- MnIrO4 [P21]: r2SCAN+D3(BJ) (remark: doubtful) bulk modulus B 70 GPa
- orthorhombic Pt₇Ni₅ [Pmm2]: rev-vdW-DF2 density of states N(E) averaged over approximately EF ± 0.4 eV 1.470 states/eV per atom, DOS spin polarization near EF -35.98 %, max. atomic spin moment ms 0.749 Bohr magnetons
- trigonal In₆TeSe₂S₃ [P3m1], -3% uniaxial strain along [11-20], other dimensions held: optPBE-vdW E_strain 5.583 meV per atom, applied uniaxial stress (σ > 0 for tension) -1.950 GPa
- rhombohedral Fe₆ZrGe₄ [R3̄m], spins parallel: DFT-LDA magnetic moment 0.8 μB/atom
- ZrTaSiSn [P3m1]: PET-MAD-S 1.6 (machine-learned potential) formation energy from the elements -0.4 eV per atom
- tetragonal BeCdSiO₄ [I4̄]: r2SCAN meta-GGA bulk modulus B 120 GPa
- monoclinic C₆H₄ClNO [P2₁]: r2SCAN+D3(BJ) ρ 1.571 g/cm^3, mean nearest-neighbour distance 1.201 angstrom, a 7.206 angstrom, cell parameter along the b axis 3.735 angstrom, lattice constant c 11.40 angstrom, angle β between the conventional lattice vectors a and c 102.9 °
- cubic CsSrH₃ [Pm3̄m]: HSE06@PBE calculated band gap 3.8 eV
- tetragonal SnHgSe₂ [I4̄2d]: GW (G₀W₀@HSE06) calculated band gap 1.0 eV
- Ba3SnO4 [Amm2]: Hartree-Fock lowest photon energy hν with α ≥ 10 μm⁻¹ 9.513 eV, 589 nm reflectivity 7.214 %, refractive index n (λ = 589 nm) 1.734, optical constant k at λ = 589 nm 0.000, refractive index n (λ = 193 nm) 1.872, optical constant k at λ = 193 nm 0.000
- wurtzite CdS [P6₃mc], +1% uniaxial strain along [1-100]: HSE06 hybrid DFT calculated band gap 2.2 eV; vs experiment: unstrained CdS (P63mc): band gap 2.58 eV (at 1.3 K)
- URh2Ge2 [I4/mmm], +2.4% uniaxial strain along [100]: PBEsol+SOC density of states N(E) averaged over approximately EF ± 0.4 eV 1.400 states/eV per atom, max. atomic spin moment ms 1.600 Bohr magnetons, maximum absolute local orbital moment 2.674 Bohr magnetons
- fct FePt, at 4 GPa: DFT (PBEsol) magnetic moment 1.6 μB/atom; vs experiment: FePt (P4/mmm) at ambient pressure: net moment 1.7 μB/atom
- hexagonal CuFeO₂ [P6₃/mmc], spins 90° spiral: WC magnetic moment 0.0 μB/atom; vs experiment: CuFeO2 (delafossite, rhombohedral, R-3m): saturation moment per atom 1.25 μB (powder, in a saturating field, 8 K, pulsed-field magnetization)
- β-Ta₂N: DFT (PBEsol) volume per atom 13 A^3/atom
- tetragonal Li₂MgCdSb₂ [P4̄m2]: MACE-MPA-0+D3(BJ) (machine-learned potential) formation energy from the elements -0.4 eV per atom